1. Ca1 O3 Ti1 (Imma, orthorhombic): DFT-PBE computed electronic band gap 2.18 eV; vs experiment: Ca1 O3 Ti1 (Pnma): band gap = 3.5 eV (approximate value)
2. Cd3 Mg1 Te5 Zn1 (R3m, rhombohedral), (11-20)-oriented surface, t_film = 6.8 Å: PBEsol+D3(BJ) computed electronic band gap 1.89 eV
3. orthorhombic MnP, (001)-oriented surface, t_film = 11.7 Å: rVV10 computed electronic band gap 0.00 eV; vs experiment: bulk MnP (Pnma): band gap = 0 eV (a metal, no gap)
4. Bi1 Sb1 (R3m, rhombohedral): DFT-PBEsol computed electronic band gap 0.00 eV